PBE0 run on TiS3 (P21/m), on the r2SCAN+rVV10 structure finished: calculated band gap = 1.78 eV [measured: optical gap 1.07 eV (at an unstated temperature, from the photocurrent's spectrum, on interconnected ribbons)]
HSE06 with spin-orbit coupling run on B5BaKO9 (P21/c), with r2SCAN cell and atomic positions finished: calculated band gap = 6.80 eV
HLE17 run on CdCsTe3Tm (Cmcm), cell and ions relaxed in r2SCAN+rVV10 (remark: 4f levels left out) finished: calculated band gap = 2.04 eV [measured: band gap 2.01 eV (orthorhombic)]
HSE06, corrected for spin-orbit coupling run on I6Pb5S2 (C2/m) finished: calculated band gap = 2.03 eV [measured: band gap 1.73 eV (diffuse reflectance)]
PBE run on K4Nb2S11 (Pca21) finished: calculated band gap = 1.43 eV
PBE0 run on Ag2I3O11V (Pbca) finished: calculated band gap = 3.47 eV
rVV10 run on F3MnNa (Pnma) finished: calculated band gap = 1.91 eV
G₀W₀@r²SCAN, plus r²SCAN's shift by spin-orbit coupling run on antifluorite K2Se (Fm-3m), cell and ions relaxed in r2SCAN+rVV10 finished: calculated band gap = 4.00 eV
r²SCANh run on AgTe2Tl (I-4m2) finished: calculated band gap = 0.00 eV [measured: AgTe2Tl (phase not stated): band gap 0.6 eV]
LDA run on rutile F2Ni (P42/mnm) finished: calculated band gap = 0.79 eV [measured: band gap 9.0 eV]
HSE06 run on BaZnP2O7 (P-1) finished: calculated band gap = 6.45 eV
LC-ωPBE run on orthorhombic GaLaO3, with r2SCAN cell and atomic positions finished: calculated band gap = 10.97 eV [measured: band gap 4.4 eV]